First-principles data

Q: What does PBEsol give for Se2 Sn1 (I-42d, no. 122) (under uniaxial strain of -1.5% in the [110] direction) (remark: doubtful: it relaxed to a cell whose proportions differ from the given one's by over 8%)?
A: The theoretical minimum direct band gap is 0.947 eV.
As measured, unstrained Se2 Sn1 (P-3m1) has a smallest direct gap of 1.62 eV (optical measurement).

Q: What does GW (G0W0@r2SCAN) give for Br2 Cs1 I4 In2 Y1 (P1, no. 1) (+2% [001] uniaxial strain, lateral dimensions fixed)?
A: The theoretical minimum direct band gap is 4.122 eV.

Q: What does r2SCAN give for RbO2Cl (Cmcm)?
A: The theoretical minimum direct band gap is 3.421 eV.

Q: What does HSE06 give for Ag3VS2Te2 (Cmm2)?
A: The theoretical minimum direct band gap is 1.541 eV.